Ca2Re8BeB7 (space group Cm, no. 8) was studied in r2SCAN, where its volume equals 12.9 Å³/atom.

Experiment gives MgAgSb (I-4c2) a volume of 22.27 Å³/atom (diffraction). half-Heusler MgAgSb was studied in r2SCAN, where its volume equals 23.0 Å³/atom.

Pd2Cu11Zn7 (space group Pmmm) was studied in r2SCAN, where its volume equals 12.5 Å³/atom.

Within r2SCAN, La5AuTe4 (space group I4/m, no. 87) is found to have a volume of 33.6 Å³/atom.

Within r2SCAN, Ti2MoC2N (space group P63/mmc, no. 194) is found to have a volume of 9.9 Å³/atom.

In experiments on RuO2 (P42/mnm), the volume is 10.46 Å³/atom (diffraction). RuO2 (space group P42/mnm, no. 136) was studied in r2SCAN, where its volume equals 10.5 Å³/atom.

Within r2SCAN, Ba4PbBi2 (space group I-42d) is found to have a volume of 44.0 Å³/atom.

Within r²SCAN+rVV10, PrPd2In (space group Fm-3m) is found to have a volume of 20.5 Å³/atom.

Sc4AlN4 (space group I4/mmm, no. 139) was studied in r2SCAN, where its volume equals 11.9 Å³/atom.

SrCaSn2O6 (space group R-3, no. 148) was studied in HSE06, where its volume equals 14.0 Å³/atom.

ScMnPd2 (space group P4/mmm, no. 123) was studied in r2SCAN, where its volume equals 16.4 Å³/atom.

Within r2SCAN, CoPtSn4 (space group P4/mmm, no. 123) is found to have a volume of 21.0 Å³/atom.